Calculated properties

As measured, LuAuSi (P-6m2) has a volume of 18.79 Å³/atom (diffraction). With PBEsol, we obtain for LuAuSi (P-6m2, hexagonal) a volume of 18.5 Å³ per atom. Calculations on ordered BeHg0.5Zn0.5Se2 (Cm, monoclinic) with HSE06 yield a volume of 21.4 Å³ per atom. With SevenNet-0 (machine-learned potential), we obtain for Sc3Ru2Au (P4/mmm, tetragonal) a volume of 17.7 Å³ per atom. When LaScO3 (Pnma) is measured, the volume is 13.31 Å³/atom (diffraction). Calculations on LaScO3 (lanthanum scandium oxide) (R3c, rhombohedral) with LDA yield a volume of 12.8 Å³ per atom. With BEEF-vdW, we obtain for Cs4Pb2Cl4IBr3 (Amm2) a volume of 45.0 Å³ per atom. Calculations on ScCu2Al (Fm-3m, cubic) with SOGGA yield a volume of 14.3 Å³ per atom. Calculations on WPd2Ag (P4/mmm, tetragonal) with SevenNet-l3i5 (machine-learned potential) yield a volume of 15.8 Å³ per atom. With r²SCAN, we obtain for Ir3RhCo4 (R3m, rhombohedral) a volume of 12.8 Å³ per atom. Calculations on BaSrGe4Sb4 (P2/m) with SevenNet-0 (machine-learned potential) yield a volume of 30.6 Å³ per atom. Calculations on MgAg2SiS4 (I-42m, tetragonal) with r²SCAN yield a volume of 21.6 Å³ per atom. Calculations on SnPt2SSe5 (Cm) with rVV10 yield a volume of 23.2 Å³ per atom. With PBEsol, we obtain for Ba2PbF6 (Immm) a volume of 18.5 Å³ per atom. With r2SCAN+rVV10, we obtain for MoCoRhCu (I-4m2, tetragonal) a volume of 12.5 Å³ per atom. Calculations on Nb4Ir5Zn (P4/mmm, tetragonal) with PBEsol yield a volume of 15.2 Å³ per atom. With LDA, we obtain for MgBe3Ge4P8 (C2, monoclinic) a volume of 18.1 Å³ per atom. With SevenNet-0 (machine-learned potential), we obtain for Ba4Bi2O (I4mm, tetragonal) a volume of 38.9 Å³ per atom. With SG4, we obtain for HgZn2SSe2 (P1, triclinic) a volume of 23.2 Å³ per atom. Calculations on ordered RhIn0.25Al0.75 (P4/mmm, tetragonal) with r²SCAN yield a volume of 14.1 Å³ per atom. Calculations on Nb2Au3 (I4/mmm, tetragonal) with SevenNet-0 (machine-learned potential) yield a volume of 17.9 Å³ per atom. With HSE06, we obtain for Sr2TiRuO6 (P4/mmm, tetragonal) (remark: doubtful: a missing or small moment may come from starting with too little spin, or none) a volume of 11.8 Å³ per atom. With r²SCAN, we obtain for AlIn2Ga3PAs5 (R3) a volume of 24.1 Å³ per atom. With PBEsol, we obtain for HfSc5Rh4In6 (Amm2) a volume of 19.2 Å³ per atom. With PBEsol, we obtain for TiPtAl2 (P4/mmm, tetragonal) a volume of 15.0 Å³ per atom. Calculations on In6Ga2PtO8 (Fm-3m) with HSE06 yield a volume of 14.8 Å³ per atom. Calculations on CsAuH3 (I4/mmm, tetragonal) with r²SCAN yield a volume of 18.7 Å³ per atom. With PBEsol, we obtain for FeAu2Ag6 (P-1, triclinic) a volume of 16.2 Å³ per atom. With r²SCAN, we obtain for Sr2Pt2SbAs3 (Amm2) a volume of 23.5 Å³ per atom. Calculations on Y2Pt3Cu (P6_3/mmc, hexagonal) with r²SCAN yield a volume of 18.1 Å³ per atom. In the lab, Cu2SO5 (C2/m) shows a volume of 11.94 Å³/atom (diffraction). Calculations on dolerophanite (Cu2SO5) with PBEsol yield a volume of 11.9 Å³ per atom. Calculations on Zr3Ti3N (P1) with r²SCAN yield a volume of 18.1 Å³ per atom. With SevenNet-l3i5 (machine-learned potential), we obtain for ordered Sn0.25Ge0.75S0.25Te0.75 (Pm, monoclinic) a volume of 28.5 Å³ per atom. Calculations on CuAg3Cd2Si2Te8 (C2, monoclinic) with PBEsol yield a volume of 29.7 Å³ per atom.